When the (110) facet of sphalerite (SZn) (15.1 Å thick) is calculated with DFT-PBEsol, the electron affinity (EA) is 3.7 eV. In the lab, it shows an electron affinity of 3.8 eV ((110) face, photoemission ionisation energy minus band gap).
We ran DFT (r2SCAN) on the (100) facet of Fe5Mn (P2/m, #10) (9.6 Å thick) (remark: doubtful: it includes the strain energy of another functional's geometry) and found that its surface formation energy is 3.0 J/m^2.
We ran DFT (r2SCAN) on the (001) facet of Ag4O4W (I4/mmm, #139) (7.3 Å thick) and found that its theoretical direct gap Eg,dir is 0.153 eV.
We ran DFT-PBE on ilmenite-type MnNiO3 (R-3, #148) (remark: not the ground state) and found that its maximum spin magnetic moment on a single atom is 2.901 μB. Experiment gives it an ordered moment of 2.2 μB (for Mn, neutron diffraction).
We ran DFT-PBE on the (010) facet of O4RuTi (Cmmm, #65) (6.7 Å thick) and found that its surface formation energy is 0.5 J/m^2.
When beta-Si2Sr (I4_1/amd, #141) is calculated with TPSS, the density of electronic states g(E) within roughly 0.4 eV on either side of the Fermi level is 0.293 states/eV per atom.
We ran PET-OMAD-S (machine-learned potential) on InAlAsBi (R3m) and found that its K0 is 47 GPa.
When a (0001) slab of CdO3Sn (around 15 Å in thickness, indices relative to the ordered structure's axes) is calculated with HSE06@PBE, the ionisation energy is 7.5 eV.
When the (110) facet of CoCuNi2 (Pmm2, #25) (8.0 Å thick) is calculated with WC, the magnetization M is 0.7 μB per atom.
We ran r2SCAN+rVV10 on sulfur incorporated on the chlorine sublattice (SCl) in Bi2ClO4Y (P4/mmm, #123) (1 in every 4 substituted) and found that its theoretical maximum gap around the Fermi energy is 1.241 eV and its theoretical HOMO-LUMO gap is 0.000 eV. Measurements on undoped Bi2ClO4Y (P4/mmm) find a band gap of 2.5 eV (powder, diffuse reflectance).
We ran DFT (r2SCAN) on the (100) facet of MoNi3 (Pmmn, #59) (4.2 Å thick) (remark: doubtful: it includes the strain energy of another functional's geometry) and found that its surface formation energy is 2.4 J/m^2.
We ran DFT-PBE on HfTiSi4 (C2/m) and found that its enthalpy of formation is -0.5 eV per atom.
When Te substituting for Sb in In4P2AsSb (P-42m) (1 in 4) is calculated with vdW-DF-cx (remark: doubtful: it includes the strain energy of another functional's geometry), the substitution energy E_sub is 0.1 eV.
When Ba2CaO12SrZr4 (I4/mmm, #139) is calculated with rigid-ion Morse (force field) (remark: doubtful: the cell and its end members may not have kept one structure), the enthalpy of mixing ΔH_mix from the P4/mmm end members SrBaZr2O6 and CaBaZr2O6 is 0.405 meV per atom.
We ran HSEsol on the (100) facet of Al2AsSb (P-4m2, #115) (14.8 Å thick) and found that its theoretical Eg is 1.1 eV.
When Sn5GeSi2 (Cm) is calculated with SevenNet-l3i5 (machine-learned potential), the enthalpy of formation is 0.1 eV per atom.